Simulation summary

G0W0 from r2SCAN run on cubic CoPd₃ (space group Pm3̄m, no. 221), start: r²SCAN finished: lifetime of electrons at 2 eV by G0W0 = 3.1 fs, inelastic mean free path of electrons at 2 eV by G0W0 = 3.5 nm, lifetime of holes at 2 eV by G0W0 = 2.6 fs, inelastic mean free path of holes at 2 eV by G0W0 = 0.8 nm, inelastic mean free path of electrons at 5 eV by G0W0 = 2.1 nm, ratio of majority to minority electrons' paths at 2 eV by G0W0 = 5.3
r2SCAN+rVV10 run on tetragonal Si₃As₄ (space group I4̄2m, no. 121) finished: volume = 21.6 Å³ per atom
anisotropic Eliashberg theory in r2SCAN run on ScBC (space group P63/mmc) finished: superconducting temperature by anisotropic Eliashberg theory in r2SCAN = 0.0 K
DFT (r2SCAN) run on C49 ZrSi₂, (131) surface finished: surface energy = 1.61 J/m²
strained cells' levels (r2SCAN, without spin-orbit coupling) run on Ag2Ga2TeS3 (space group C2) finished: electrons' deformation potential = 5.8 eV
DFT (r2SCAN) run on monoclinic La₂RhAu (space group P2₁/m, no. 11) finished: energy of formation = -0.86 eV per atom
G0W0 from r2SCAN run on rhombohedral Li₄YAs₂ (space group R3̄m, no. 166), start: r²SCAN finished: quasiparticle weight Z at the Fermi level by G0W0 from r2SCAN = 0.68, narrowing of the bands at the Fermi level by G0W0 from r2SCAN = 1 %, occupied bandwidth by G0W0 from r2SCAN = 0.84 eV
DFT (r2SCAN) run on monoclinic As₂TeSe₂ (space group C2/m, no. 12) finished: energy of formation = -0.08 eV per atom
hybrid DFT (HSE06) run on rhombohedral GeTe finished: assured density-of-states mass of the holes in HSE06 = 0.83 mₑ
a learned potential, harmonic, on a structure that the potential relaxed and DFT didn't run on trigonal Na₂TlCl₃ (space group P3̄m1, no. 164) finished: lowest optical phonon at Γ (negative if imaginary) by a learned potential = 49 cm⁻¹, highest phonon at Γ without the LO shift by a learned potential = 234 cm⁻¹, lowest phonon among the waves that double the cell (negative if imaginary) by a learned potential = 25 cm⁻¹, most imaginary phonon (negative, or 0 if there is none) by a learned potential = 0 cm⁻¹, top of the phonon spectrum by a learned potential = 250 cm⁻¹, mean phonon frequency by a learned potential = 122 cm⁻¹
G0W0 with spin-orbit coupling run on monoclinic Ag₂CdSiTe₂Se₂ (space group C2, no. 5) finished: calculated band gap = 1.31 eV
r2SCAN+U run on BaCuV2O7 (space group Pnma) finished: calculated Kane energy of the transition across the least direct gap = 0.00 eV, calculated height of the onset of absorption above the band gap = 0.39 eV, birefringence at 589 nm = 0.130, refractive index at 589 nm = 2.29
r2SCAN+rVV10 run on orthorhombic Sc₇Ni₂Te₂ (space group Imm2, no. 44) finished: calculated band gap = 0.00 eV
r2SCAN, from the elastic constants run on Ca3Al2O6 (space group R-3) finished: longitudinal sound speed of a polycrystal = 7.90 km/s, shear sound speed of a polycrystal = 4.30 km/s, Debye temperature from the elastic constants = 598 K
DFT (r2SCAN) run on tetragonal MgHf₄N₅ (space group I4/m, no. 87) finished: energy of formation = -1.83 eV per atom
DFT (r2SCAN) run on orthorhombic MgTi₄N₅ (space group Immm, no. 71) finished: ratio of the second-greatest to the greatest of the three principal plasma energies = 0.82, share of sunlight that a flat surface absorbs = 43 %, transmittance of daylight through a film 10 nm thick = 73 %, plasmonic quality −ε1/ε2 at 633 nm = 0.86, reflectance at 633 nm = 49 %, contrast of the reflectance between polarisations at 633 nm = 24 points
r2SCAN+U run on tetragonal GeV₃O₉ (space group I4cm, no. 108) finished: density = 3.13 g/cm³, energy above competing phases = 46 meV/atom
r2SCAN, with independent particles run on cubic Fe₂MoAl (space group Fm3̄m, no. 225) finished: film's extinction coefficient k at 365 nm = 3.69, film's refractive index n at 365 nm = 2.75
r2SCAN+rVV10 run on hexagonal HgP₂ (space group P6₃/mmc, no. 194) finished: density = 6.46 g/cm³, energy above competing phases = 38 meV/atom, cohesive energy = 2.57 eV/atom
DFT (r2SCAN) run on Zr2Se3 (space group R-3) finished: width of the hyperbolic range of photon energy = 0.16 eV, chroma C* = 9, lightness L* = 56, redness a* = 3, yellowness b* = -8, least plasma energy over polarisations = 1.13 eV
r2SCAN+rVV10 run on monoclinic CuIn₅Te₈ (space group C2, no. 5) finished: volume = 34.0 Å³ per atom
r2SCAN+U run on BeGeN2 (space group I-42d), (112) surface (remark: may be polar) finished: surface energy = 3.16 J/m²
DFT (r2SCAN) run on triclinic KMg₂FeAlSi₃O₁₂ (space group P1, no. 1) (remark: the magnetic order is undecided) finished: largest atomic moment = 3.01 μB, magnetisation = 0.19 T
r2SCAN+rVV10 run on tetragonal Tm₂Hg (space group I4/mmm, no. 139), (102) surface finished: surface energy = 1.30 J/m²
r2SCAN+rVV10 run on rhombohedral BaGa (space group R3̄m, no. 166) finished: volume = 38.6 Å³ per atom
DFT (r2SCAN) run on tetragonal ZnSb₂O₆ (space group P4₂/mnm, no. 136) finished: calculated band gap = 1.65 eV [experiment: band gap = 3.35 eV (powder, UV-vis diffuse reflectance)]
r2SCAN, from the Fermi surface run on monoclinic KPb₄Se₅ (space group C2/m, no. 12) finished: mean plasma frequency = 1.72 eV
Boltzmann equation in r2SCAN run on tetragonal ordered AgIn₀.₅Ga₀.₅Te₂ (space group I4̄, no. 82) finished: share of the lattice thermal conductivity that is tunnelling between modes at 300 K by the Boltzmann equation in r2SCAN = 4.51 %, ratio of the best direction's lattice thermal conductivity to the worst's at 300 K by the Boltzmann equation in r2SCAN = 1.05, lattice thermal conductivity in its worst direction at 300 K by the Boltzmann equation in r2SCAN = 1.64 W/(m K), mean width of the phonons, as a share of their frequency, at 300 K by the Boltzmann equation in r2SCAN = 3.99 %, mean lattice thermal conductivity at 300 K by the Boltzmann equation in r2SCAN = 1.70 W/(m K)
hybrid DFT (HSE06) run on KReO4 (space group I41/a) finished: electronic permittivity = 2.47, lowest optical vibration at Γ = 54 cm⁻¹, highest vibration at Γ, with the longitudinal shift = 1029 cm⁻¹
HSEsol run on SrZn2O3 (space group Cmc21) finished: calculated least direct gap = 3.29 eV, density = 5.33 g/cm³, energy above competing phases = 20 meV/atom
hybrid DFT (HSE06) run on trigonal Mg₂ZnAs₂ (space group P3m1, no. 156) finished: calculated band gap = 1.14 eV
r2SCAN+rVV10 run on rhombohedral InSb₂Te₄ (space group R3̄m, no. 166) finished: plasma frequency along a = 2.89 eV, plasma frequency along b = 2.89 eV, plasma frequency along c = 2.79 eV, highest plasma frequency of any direction = 2.89 eV